[HSE06 hybrid DFT] Ge1 O2, (001) surface slab, approx. thickness 10 Å, S instead of the outermost O: computed smallest direct gap = 0.844 eV
[HISS+SOC] Cu2 Ga1 In1 Se2 Te2 in #5, (1 0 0)-oriented surface, t_film = 11.8 Å: computed smallest direct gap = 1.974 eV
[HSE06 hybrid DFT] B2 C2 Sr1 in #127, (1 0 0)-oriented surface, t_film = 5.4 Å: computed smallest direct gap = 2.347 eV
[HSE06 hybrid DFT] Cu2 Mg1 Se4 Si1 in #121, (1 0 0)-oriented surface, t_film = 14.2 Å: computed smallest direct gap = 1.939 eV
[HSEsol] P in #164, 2D sheet, 2L: computed smallest direct gap = 2.484 eV [experiment: P (Cmce): optical gap = 1.15 eV (nanostructure, 2 layers, 77 K, polarised reflectance)]
[DFT (PBEsol)] Al1 Bi1 Te3 in #11, (0 1 0)-oriented surface, t_film = 12.4 Å: computed smallest direct gap = 1.035 eV
[DFT-LDA] Be1 I3 Rb1 in #12: computed smallest direct gap = 3.557 eV
[rVV10] InBiS in C2/m, sheet, 2 layers: computed smallest direct gap = 0.594 eV